Computed values

crystal	space group	case	method	remark	result	lab value
NbTi₅Si₆	Immm	As atom occupying a Si lattice site (AsSi) (site 1 of 3), on 1 of 12 sublattice sites	DFT (PBEsol)	-	average DOS within approximately ±0.4 eV of the Fermi level 0.608 states/eV per atom	-
ordered Ge₀.₅Si₀.₅O₂	Pc	neutral Si-on-Ge antisite (SiGe), pure-element reservoirs, 24-atom supercell	DFT (LDA)	doubtful: it includes the strain energy of another functional's geometry	E_form -3.58 eV	-
(100)-oriented Hf₈Si surface	I4/mmm	18.6 Å thick film	DFT (PBEsol)	-	surface energy per unit area 2.06 J/m^2	-
indium(III) antimonide-IV	Cmcm	Sc atom occupying an In lattice site (ScIn) (site 1 of 2), on 1 of 12 sublattice sites	DFT (LDA)	-	average DOS within approximately ±0.4 eV of the Fermi level 0.405 states/eV per atom	-
TiTaRu6	P4/mmm	neutral Ru vacancy (next to 8 Ru, 2 Ta and 2 Ti), 32-atom cell	DFT (r2SCAN)	-	average outward displacement of the defect's nearest neighbors -0.026 Å; max. displacement of host atoms 0.215 Å	-
(112̄0)-oriented BaRh₂In surface	R3̄m	9.2 Å thick film	DFT (r2SCAN)	-	average DOS within approximately ±0.2 eV of the Fermi level 0.592 states/eV per atom	-
Cs₄Mg₂Cd₂Sb₃As	Fmm2	-	PET-OMat-S (machine-learned potential)	-	ΔE_f -0.51 eV per atom	-
CsAgF₃	I4/mcm	-	DFT (LDA)	doubtful	volume per atom 16.1 Å3/atom	volume 17.94 Å³/atom (diffraction)
CaCu2Si	R-3m	(11-20) surface, 8.1 Å film	MS0	doubtful: it includes the strain energy of another functional's geometry	surface energy per unit area 1.17 J/m^2	-
(010)-oriented Ti₅FeN₆ surface	C2/m	4.5 Å thick film	hybrid DFT (HSE06)	not the ground state	vacuum work function 3.29 eV	-
BaSiTe3	P-1	(100) surface, 22.6 Å film	hybrid DFT (HSE06)	-	ionization energy 5.08 eV	-
GaAl2PSb2	P3m1	Zn substituting for Al (next to 4 Sb), 1 in 18	DFT (PBEsol)	-	substitution energy 0.43 eV	-
Hf6CoPd2	Amm2	-	r²SCAN+rVV10	-	average DOS within approximately ±0.2 eV of the Fermi level 0.981 states/eV per atom	-
Y₂ZrO₅	C2/c	Cl atom occupying an O lattice site (ClO) (site 3 of 3), on 1 of 20 sublattice sites	hybrid DFT (HSE06)	-	unit-cell edge length a 11.62 Å; unit-cell edge length b 5.702 Å; unit cell dimension c 7.826 Å; mean dopant-site bond length (CN = 4) 2.674 Å; relative change in volume per atom 4.026 %	-
(100)-oriented TiRhPtZn surface	I4̄m2	10.0 Å thick film	HISS	-	calculated energy gap 0.00 eV	-
ordered Ga₀.₆₂₅Al₀.₃₇₅As	R3m	Pb atom occupying an Al lattice site (PbAl) (site 2 of 3), on 1 of 9 sublattice sites	DFT (r2SCAN)	-	unit-cell edge length a 4.036 Å; unit cell dimension c 79.08 Å; mean dopant-site bond length (CN = 4) 2.751 Å; relative change in volume per atom 1.910 %	-